Calculated properties

As1 Cl1 S1 (P2_1/m) was studied in r²SCAN+D3(BJ), where its lattice constant a equals 5.978 Å, its lattice constant b equals 3.641 Å, its lattice constant c equals 6.452 Å, its density equals 3.369 g/cm³, its mean distance to the nearest neighbour equals 2.414 Å and its mean distance from S to its 3 nearest neighbours equals 2.435 Å.
Within PET-OMat-S (machine-learned potential), MgHg2SSe2 (Cmc21) is found to have a lowest optical phonon at the zone centre (negative if imaginary) of 23.15 cm⁻¹, a mean lattice thermal conductivity at 300 K of 0.597 W/(m K) and a mean lattice thermal conductivity at 300 K with a single isotope of each element of 0.600 W/(m K).
As3 B7 P2 Sb2 (R3m) ((11-20) plane strained biaxially by +1.2%) was studied in CAM-B3LYP, where its computed band gap equals 3.7 eV.
Within vdW-DF-cx, Ag1 Ca2 Sn1 (Fm-3m) is found to have a computed band gap of 0.0 eV.
Cd1 Pb4 Se2 Te3 (R3m) was studied in PBEsol, where its energy of formation equals -0.4 eV/atom.
O1-NiO2 (P-3m1) (under uniaxial strain of +0.8% in the [1-100] direction) was studied in HSE06+D3, where its computed smallest direct gap equals 2.796 eV, its energy relative to the unstrained cell equals 0.705 meV/atom and its uniaxial stress, positive in tension equals 2.895 GPa.
Pd5In2Cu (I4/mmm) was studied in SevenNet-0 (machine-learned potential), where its shear modulus (Hill average) equals 35.30 GPa, its Young's modulus (Hill average) equals 97.55 GPa, its elastic constant C11 equals 184.4 GPa, its elastic constant C12 equals 102.8 GPa, its elastic constant C13 equals 125.5 GPa and its elastic constant C33 equals 161.1 GPa.
Within PBEsol+SOC, EuIr3B2 (P6/mmm) is found to have a net moment of 1.1 μB/atom.
Within PBE0, Cs2 F6 Pb1 (P-3m1) (at 3 GPa) is found to have a computed band gap of 6.7 eV.
Within r2SCAN, Bi1 I6 In1 K2 (R-3) is found to have a density of 4.059 g/cm³, a mean distance to the nearest neighbour of 3.221 Å, a lattice constant a of 8.754 Å, a lattice constant c of 21.51 Å and a mean distance from the K site to its 9 nearest neighbours of 4.057 Å.
cubic BaF2 ((110) biaxial strain, ε_∥ = +1.6%, ε_⊥ = 0) was studied in PET-OMat-S (machine-learned potential) (remark: without LO-TO splitting), where its top optical phonon equals 226 cm-1. As measured, unstrained BaF2 (fluorite, Fm-3m) has a highest zone-centre phonon of 240.9 cm⁻¹ (single crystal, 300 K, Raman spectroscopy).
Within PBEsol, C3 Ta2 Ti2 (C2/m) is found to have a density of states within about 0.2 eV of the Fermi level of 0.316 states/eV per atom, a shear modulus (Hill average) of 150.1 GPa, a Young's modulus (Hill average) of 371.5 GPa, a Poisson's ratio (Hill average) of 0.237, a longitudinal speed of sound in a polycrystal of 6.633 km/s and a transverse speed of sound in a polycrystal of 3.892 km/s.